TASK run on TiAu₃NaS₄ in P-43m, #215 finished: CBM effective mass = 0.27 m₀
r²SCAN+D3(BJ) run on AlAsSiS in P3m1, #156 finished: ΔE_f = -0.58 eV/atom
HSE run on Ga₂At₃ in I4₁/amd, #141, (110) biaxial strain, ε = +1.5% finished: calculated electronic band gap = 0.00 eV
r²SCAN+rVV10 run on ferroelectric NbLiO₃ in R3c, #161, (0001) biaxial strain, ε = -0.5% finished: E(ε) − E(0) = 0.388 meV/atom, avg. in-plane stress (+ = tension) = -1.202 GPa
TM run on K₄H₂SeSI₂ in Pm, #6 finished: ΔE_f = -1.15 eV/atom
HSE run on TlGaCl2F4 in C2/m finished: calculated electronic band gap = 2.59 eV
HSE run on CuAuI2 in P-4m2 finished: calculated electronic band gap = 1.49 eV
r²SCAN+D4 run on Zn₅MgSSe₅ in Pm, #6 finished: calculated minimum direct band gap = 2.080 eV
r²SCAN run on Co₂CaSi₂ in I4/mmm, #139, (001) biaxial strain, ε_∥ = +2.4%, ε_⊥ = 0 finished: mean NN distance = 2.444 Å, shortest Si–neighbor distance in the first coordination shell = 2.279 Å, longest Si bond length in the first coordination shell = 2.279 Å
SOGGA run on Al₃AuLa in I4mm, #107 finished: average volume per atom = 20.3 Å^3/atom
r²SCAN run on Heusler AlPd₂Zr, (001) biaxial strain, ε_∥ = +3%, ε_⊥ = 0 finished: density of states within about 0.2 eV of the Fermi energy = 0.669 states/eV per atom, mean Fermi speed = 4.117 10⁵ m/s, E(ε) − E(0) = 28.71 meV/atom, avg. in-plane stress (+ = tension) = 8.676 GPa
HSE run on Zn₂KBO₃Br₂ in R32, #155 finished: CBM effective mass = 0.43 m₀
HSE run on Mg2Cd3Te5 in R-3m finished: calculated electronic band gap = 0.00 eV [experiment: Cd0.6Mg0.4Te (alloy, F-43m): band gap 2.35 eV (film, 5 K)]
PET-OMAD-S (machine-learned potential) run on chalcopyrite CdSiP₂ finished: polycrystalline shear modulus in the Voigt-Reuss-Hill approximation = 37.84 GPa, Young's modulus E in the Hill approximation = 98.29 GPa, elastic stiffness constant C11 = 120.5 GPa, elastic stiffness constant C12 = 64.46 GPa, elastic stiffness constant C13 = 64.90 GPa, elastic stiffness constant C33 = 104.5 GPa
HSE run on CaSiF6 in Fm-3m finished: bulk modulus B_0 = 66 GPa
GGA-PBEsol run on CuAuV₃ in I4mm, #107 finished: ρλ figure of merit for basal-plane transport = 9.170 10⁻¹⁶ Ω m², Poisson's ratio (Hill) = 0.350, longitudinal acoustic velocity (polycrystalline average) = 5.262 km/s, transverse sound velocity v_t of the polycrystalline aggregate = 2.526 km/s, elastic Debye temperature θ_D = 356.0 K
GGA-PBEsol run on InPt₂Mg in P4/mmm, #123 finished: elastic stiffness constant C33 = 222.8 GPa, elastic stiffness constant C44 = 74.90 GPa, direction-averaged ω_p = 7.077 eV, basal-plane Drude plasma energy ħω_p = 5.910 eV, intraband plasma frequency ω_p (E ∥ c) = 8.967 eV, ρ × λ (directional average) = 11.87 10⁻¹⁶ Ω m²
r²SCAN run on VRbCl₃ in P6₃/mmc, #194 (remark: not the ground state) finished: calculated electronic band gap = 1.44 eV
LDA run on Al₅Ta in Amm2, #38 finished: average volume per atom = 15.8 Å^3/atom
GGA-PBEsol run on IrZn₅Ti₂ in I4/mmm, #139 finished: average volume per atom = 14.2 Å^3/atom
HSE run on TiAl2 in Cmmm, -3% biaxial strain in the (100) plane, other dimensions held finished: calculated electronic band gap = 0.00 eV
SevenNet-l3i5 (machine-learned potential) run on Zn₄MgSe₂Te₃ in R3m, #160, uniaxial [1-100] strain of +2%, laterally clamped finished: softest optical mode frequency at q = 0 (negative if unstable) = 29.70 1/cm
HSE run on InSc₂S in R-3m, #166 finished: average volume per atom = 20.8 Å^3/atom
rev-vdW-DF2 run on IrNbTa₂ in Fm-3m, #225 finished: density of states within about 0.2 eV of the Fermi energy = 0.448 states/eV per atom, mean Fermi speed = 3.484 10⁵ m/s
PBEsol+DMFT run on Ti₃S₂Se₄ in P-3m1, #164 finished: max. long-lived d moment (PM state) = 0.030 Bohr magnetons, maximum instantaneous local moment of a d shell = 1.477 Bohr magnetons, quasiparticle mass enhancement = 1.052
GGA-PBEsol run on Rb₂SCl₄I₂ in I4/mmm, #139 (remark: doubtful) finished: CBM effective mass = 0.12 m₀
r²SCAN run on Y₂Sc₂CSn₂ in I4/mmm, #139 finished: crystal density = 5.321 g/cm³, mean NN distance = 2.574 Å, a-axis lattice constant = 4.530 Å, lattice parameter c = 15.73 Å, mean distance between the tin site and the 9 closest atoms = 3.175 Å
PET-OMat-S (machine-learned potential) run on Al₄PAs₂Sb in P-4m2, #115 finished: ΔE_f = -0.40 eV/atom
r²SCAN run on ordered Ta₀.₅Nb₀.₅Mo₄ in Cmmm, #65 finished: longest Nb bond length in the first coordination shell = 2.787 Å
r²SCAN run on RuNb₃ in Immm, #71 finished: electron-phonon coupling strength λ = 0.338, electron mean free path at 300 K = 10.90 nm
r²SCAN run on MgZr3 in I4/mmm, +1.5% biaxial strain in the (001) plane, other dimensions held finished: E(ε) − E(0) = 5.846 meV/atom, avg. in-plane stress (+ = tension) = 2.678 GPa
r²SCAN run on RbAu3Se2 in P-3m1 (remark: without LO-TO splitting) finished: highest-frequency Γ mode without LO–TO splitting = 242 1/cm